- Hf3Co2Cu [P4/mmm, #123]: MS-PBEl formation energy -0.30 eV per atom
- YTiSi [P4/nmm, #129]: DFT-HSE06 computed band gap 0.00 eV
- CuBiW2O8 [P1, #1]: DFT-HSE06 formation energy -1.72 eV per atom
- Ba4Li3AgP4 [Imm2]: DFT-r2SCAN (remark: doubtful) static dielectric constant 22.9
- Y4GaSi3 [Cm, #8]: DFT-r2SCAN (remark: without LO-TO splitting) highest zone-center phonon frequency 327 cm⁻¹
- nine-layer rhombohedral barium ruthenate, -2.4% strain applied along the [11-20] axis: r2SCAN+SOC volume 13.6 Å³ per atom [measured: unstrained BaRuO3 (R-3m): volume 13.78 Å³/atom (diffraction)]
- orthorhombic tin monosulfide [Pnma, #62], under 1 GPa pressure: DFT-r2SCAN volume 24.6 Å³ per atom [measured: SnS (Pnma) at ambient pressure: volume 24.19 Å³/atom (diffraction)]
- EuFeGe3 [I4mm]: DFT-r2SCAN bulk modulus 74 GPa
- Hf2ZrMoSe8 [C2/m, #12]: DFT-HSE06 (remark: not the ground state) computed band gap 0.00 eV
- BaPtSi3 [I4mm, #107]: TM formation energy -0.68 eV per atom
- Sr3SeO6 [R-3, #148]: DFT-HSE06 computed smallest direct gap 4.869 eV
- CaN6 [P21/m, #11]: DFT-HSE06 (remark: doubtful: two programs disagree under PBEsol) formation energy -0.03 eV per atom [measured: CaN6 (Fddd): formation enthalpy 3.5 kcal/mol (298 K)]
- CdSiN2 [I-42d, #122], under biaxial strain of -2.4% in the (001) plane: DFT-PBEsol static dielectric constant 10.5
- MgHgPb2P4 [I-4, #82]: DFT-r2SCAN lowest optical phonon at the zone centre (negative if imaginary) 43.69 cm⁻¹, lattice thermal conductivity along the c axis at 300 K 3.762 W/(m K)
- CsNaSe [P-6m2, #187]: vdW-DF3-opt1 volume 34.6 Å³ per atom [measured: CsNaSe (P4/nmm): volume 33.56 Å³/atom (diffraction)]
- D022 TaNi3, under biaxial strain of +2.4% in the (100) plane: EAM (force field) lowest optical phonon at the zone centre (negative if imaginary) 146.9 cm⁻¹
- SrZn5 [P6/mmm]: vdW-DF2 formation energy -0.25 eV per atom
- scheelite-type yttrium orthovanadate, -3% (100) biaxial strain, out-of-plane dimension fixed: DFT-r2SCAN lowest optical phonon at the zone centre (negative if imaginary) 157.9 cm⁻¹, mean electronic relative permittivity 4.745, long-wavelength refractive index (mean over directions) 2.178 [measured: unstrained YVO4 (I41/amd): refractive index 1.97 (at 800 nm)]
- Ga3AlN3P [P3m1]: DFT-HSE06 elastic Debye temperature 570.3 K
- HfNb2Ni6Ga3 [Immm, #71]: DFT-HSE06 formation energy -0.46 eV per atom
- AgNaCdSiS4 [I-4], on the lattice of AgCuCdSiS4: DFT-HSE06 (remark: without LO-TO splitting) highest zone-center phonon frequency 553 cm⁻¹
- ordered Mg0.5Zn0.5Te [P-4m2, #115], -2.4% strain applied along the [001] axis: TM volume 30.2 Å³ per atom
- Co2AlSi2 [P-3m1, #164], under biaxial strain of +1% in the (0001) plane: PET-OMat-S (machine-learned potential) volume 12.6 Å³ per atom
- molybdenum diarsenide [C2/m, #12], +4.5% strain applied along the [001] axis: DFT-HSE06 computed band gap 0.00 eV [measured: unstrained MoAs2 (C2/m): band gap 0 eV (a metal, no gap)]